First-principles data

According to HSE06 hybrid DFT, GaPSe2S2 (P222) has a calculated least direct gap of 2.66 eV.
According to HSE06 hybrid DFT, GaCoNa2O4 (Pc) has a calculated least direct gap of 3.38 eV, a density of 3.71 g/cm³ and an energy above competing phases of 45 meV/atom.
According to HSE06 hybrid DFT, Ga2Si2O7 (C2/c) has a calculated least direct gap of 5.98 eV and a calculated band gap with spin-orbit coupling of 5.98 eV.
At the HSE06 hybrid DFT level, Zr3Nd2O8Cl2 (Pbcn) (remark: 4f levels left out) shows a calculated least direct gap of 5.83 eV.
In the lab, TiSrN2 (P4/nmm) shows a band gap of 1.63 eV (polycrystal, optical absorption edge). According to HSE06 hybrid DFT, TiSrN2 (P4/nmm) has a calculated least direct gap of 1.96 eV and a calculated band gap with spin-orbit coupling of 1.94 eV.
According to HSE06 hybrid DFT, Ag2CdSiO4 (I-4) has a calculated least direct gap of 2.19 eV, a density of 6.44 g/cm³ and an energy above competing phases of 78 meV/atom.
At the HSE06 hybrid DFT level, Ag2PS3 (P2_12_12_1) shows a calculated least direct gap of 2.69 eV, a density of 4.21 g/cm³ and an energy above competing phases of 1 meV/atom.
According to HSE06 hybrid DFT, ordered Mg0.2Zn0.8S (P3m1) has a calculated least direct gap of 3.51 eV.
At the HSE06 hybrid DFT level, CaAlSiO4F (C2/c) shows a calculated least direct gap of 7.27 eV.
At the HSE06 hybrid DFT level, TeF6 (R-3) shows a calculated least direct gap of 7.34 eV.
At the HSE06 hybrid DFT level, half-Heusler NiScSb shows a calculated least direct gap of 1.55 eV.
At the HSE06 hybrid DFT level, Sr2Mg3H10 (C2/m) shows a calculated least direct gap of 4.16 eV.
In the lab, ZnCu2SiS4 (wurtz-stannite, Pmn21) shows a smallest direct gap of 3.48 eV (single crystal, E parallel to c, extrapolated to 0 K, piezoreflectance). According to HSE06 hybrid DFT, stannite ZnCu2SiS4 (I-42m) has a calculated least direct gap of 2.55 eV.
At the HSE06 hybrid DFT level, LiUO2(PO4)·4H2O (P4/n) shows a calculated least direct gap of 4.86 eV.
According to HSE06+D3, SOF9P (Pnma) has a calculated least direct gap of 7.39 eV, a density of 2.63 g/cm³ and an energy above competing phases of 71 meV/atom.
According to r2SCAN meta-GGA, WK2Cl6 (I4/mmm) has a calculated least direct gap of 0.28 eV.
In experiments on Al2GaN3 (alloy, P63mc), the band gap is 4.87 eV (film, optical transmittance and reflectance). At the HSE06 hybrid DFT level, Al2GaN3 (Cm) shows a calculated least direct gap of 4.68 eV and a calculated band gap with spin-orbit coupling of 4.68 eV.
At the HSE06 hybrid DFT level, Cd2HgTe3 (Cc) shows a calculated least direct gap of 0.95 eV, a density of 6.33 g/cm³ and an energy above competing phases of 3 meV/atom.
According to HSE06 hybrid DFT, VCrSe2Cl2 (Pmm2) has a calculated least direct gap of 0.89 eV.
Measurements on ZnLiSb (GaGeLi type, P63mc) find a density of 5.222 g/cm³. According to r2SCANh, half-Heusler ZnLiSb has a calculated least direct gap of 1.72 eV, a density of 5.05 g/cm³ and an energy above competing phases of -49 meV/atom.
According to HSE06 hybrid DFT, half-Heusler VRuSb (F-43m) has a calculated least direct gap of 1.74 eV.
At the HSE06 hybrid DFT level, Bi2Sr5Te2S6 (P-3m1) shows a calculated least direct gap of 1.60 eV.
When AlN (P63mc) is measured, the band gap is 6.2 eV (2H, direct). According to HSE06 hybrid DFT, AlN has a calculated least direct gap of 5.60 eV.
At the HSE06 hybrid DFT level, Mg2PN3 (Cmc21) shows a calculated least direct gap of 5.80 eV.